Computed values

Ca3Cu2Mg in P4/mmm; BEEF-vdW; mean density of states in a window of roughly ±0.2 eV centred on EF: 0.861 states/eV per atom; polycrystalline shear modulus in the Voigt-Reuss-Hill approximation: 13.72 GPa; Hill-averaged Young's modulus: 35.48 GPa; elastic modulus C11: 49.81 GPa; elastic modulus C12: 14.76 GPa; elastic modulus C13: 23.07 GPa
BaCuMg2 in R3m, fixed BaMg2Au cell; MS-PBEl; mean density of states in a window of roughly ±0.2 eV centred on EF: 0.679 states/eV per atom; average electron speed at the Fermi level: 4.915 10⁵ m/s
AuCu4Hf in F-43m, P = 4 GPa; optB86b-vdW; mean density of states in a window of roughly ±0.2 eV centred on EF: 0.511 states/eV per atom
Ag2AlSr2 in Immm; GGA-PBEsol; mean density of states in a window of roughly ±0.2 eV centred on EF: 0.571 states/eV per atom; polycrystalline shear modulus in the Voigt-Reuss-Hill approximation: 19.05 GPa; Hill-averaged Young's modulus: 49.87 GPa; isotropically averaged Drude plasma energy: 3.947 eV; direction-averaged ρλ: 18.00 10⁻¹⁶ Ω m²; Poisson's ratio (Hill): 0.309
K in Im-3m, biaxial ε∥ = +2%, (001) plane; DFT-LDA; mean density of states in a window of roughly ±0.2 eV centred on EF: 0.774 states/eV per atom; average electron speed at the Fermi level: 8.154 10⁵ m/s; isotropically averaged Drude plasma energy: 4.090 eV; ab-plane unscreened plasma frequency: 4.089 eV; Drude plasma energy ħω_p along the c axis: 4.092 eV; direction-averaged ρλ: 23.05 10⁻¹⁶ Ω m²; vs measured: unstrained K (Im-3m): plasma energy 3.84 eV (300 K, extrapolated from infrared, Drude fit from infrared), plasma energy 3.94 eV (from optical plasma edge, core polarisation neglected)
Zr3BN in R-3, on the lattice of Zr3CN; DFT-LDA; mean density of states in a window of roughly ±0.2 eV centred on EF: 0.665 states/eV per atom
Ir, biaxial ε∥ = +1.6%, (111) plane; GGA-PBEsol; mean density of states in a window of roughly ±0.2 eV centred on EF: 0.956 states/eV per atom; average electron speed at the Fermi level: 7.592 10⁵ m/s; isotropically averaged Drude plasma energy: 10.50 eV; ab-plane unscreened plasma frequency: 10.51 eV; Drude plasma energy ħω_p along the c axis: 10.48 eV; direction-averaged ρλ: 3.736 10⁻¹⁶ Ω m²; vs measured: Ir (Fm-3m): product of resistivity and mean free path 3.8 10⁻¹⁶ Ω m² (film, 295 K, by Fuchs' model, Fuchs-Sondheimer fit of resistivity against thickness)
Al2CuRu in Fm-3m; optB88-vdW; mean density of states in a window of roughly ±0.2 eV centred on EF: 0.418 states/eV per atom; average electron speed at the Fermi level: 6.738 10⁵ m/s
BCSc4 in P2/m, fixed Sc4CN cell; r²SCAN; mean density of states in a window of roughly ±0.2 eV centred on EF: 0.829 states/eV per atom; isotropically averaged Drude plasma energy: 2.719 eV; direction-averaged ρλ: 16.19 10⁻¹⁶ Ω m²
In4NAs3 in P3m1, at 3 GPa; HISS; mean density of states in a window of roughly ±0.2 eV centred on EF: 0.030 states/eV per atom
HfPtPdCu in I-4m2; HSE; mean density of states in a window of roughly ±0.2 eV centred on EF: 0.298 states/eV per atom; average electron speed at the Fermi level: 6.731 10⁵ m/s
CuLaNi4 in F-43m; LDA (VWN); mean density of states in a window of roughly ±0.2 eV centred on EF: 1.083 states/eV per atom
L11 CuPt; r²SCAN+SOC; mean density of states in a window of roughly ±0.2 eV centred on EF: 0.403 states/eV per atom; average electron speed at the Fermi level: 7.129 10⁵ m/s; isotropically averaged Drude plasma energy: 6.556 eV; ab-plane unscreened plasma frequency: 7.383 eV; Drude plasma energy ħω_p along the c axis: 4.461 eV; direction-averaged ρλ: 8.885 10⁻¹⁶ Ω m²
MgRhSc2 in P4mm, P = 6 GPa; DFT-LDA; mean density of states in a window of roughly ±0.2 eV centred on EF: 1.288 states/eV per atom; average electron speed at the Fermi level: 1.807 10⁵ m/s; largest atomic spin magnetic moment: 0.000 Bohr magnetons
Ga2HfN2Ti3 in P3m1, fixed HfV3Ga2N2 cell; HSE; mean density of states in a window of roughly ±0.2 eV centred on EF: 0.276 states/eV per atom
MoTa2W2 in I4mm, under uniaxial strain of +3% in the [100] direction, other dimensions fixed; r²SCAN; mean density of states in a window of roughly ±0.2 eV centred on EF: 0.516 states/eV per atom; energy relative to the unstrained structure: 19.08 meV per atom; tension-positive uniaxial stress: 11.74 GPa
MoPd4 in R-3m; WC; mean density of states in a window of roughly ±0.2 eV centred on EF: 1.289 states/eV per atom
CHfN2Nb2 in Immm, fixed HfZr2CN2 cell; GAM; mean density of states in a window of roughly ±0.2 eV centred on EF: 0.301 states/eV per atom
InIr3 in Pm-3m, fixed Pt3In cell; SG4; mean density of states in a window of roughly ±0.2 eV centred on EF: 1.095 states/eV per atom
Ir3Mn in Pm-3m; r²SCAN; mean density of states in a window of roughly ±0.2 eV centred on EF: 1.069 states/eV per atom; average electron speed at the Fermi level: 3.422 10⁵ m/s; near-EF spin polarization: 63.40 %; largest atomic spin magnetic moment: 3.304 Bohr magnetons
AuRhVW in Pmmm; mBEEF; mean density of states in a window of roughly ±0.2 eV centred on EF: 0.724 states/eV per atom; average electron speed at the Fermi level: 3.800 10⁵ m/s
CdLa2O6V in R-3; PBEsol+SOC; mean density of states in a window of roughly ±0.2 eV centred on EF: 0.524 states/eV per atom; largest atomic spin magnetic moment: 0.897 Bohr magnetons; maximum absolute m_orb over all atomic sites: 0.031 Bohr magnetons
HfIrPdSc in F-43m; GGA-PBEsol; mean density of states in a window of roughly ±0.2 eV centred on EF: 0.677 states/eV per atom; average electron speed at the Fermi level: 4.634 10⁵ m/s; polycrystalline shear modulus in the Voigt-Reuss-Hill approximation: 42.08 GPa; Hill-averaged Young's modulus: 116.8 GPa; elastic modulus C11: 201.4 GPa; elastic modulus C12: 159.2 GPa
BaRh2Sn in R-3m, ε_[0001] = +1.5%, uniaxial; HSE; mean density of states in a window of roughly ±0.2 eV centred on EF: 0.397 states/eV per atom; average electron speed at the Fermi level: 5.920 10⁵ m/s; energy relative to the unstrained structure: 1.507 meV per atom; tension-positive uniaxial stress: 1.151 GPa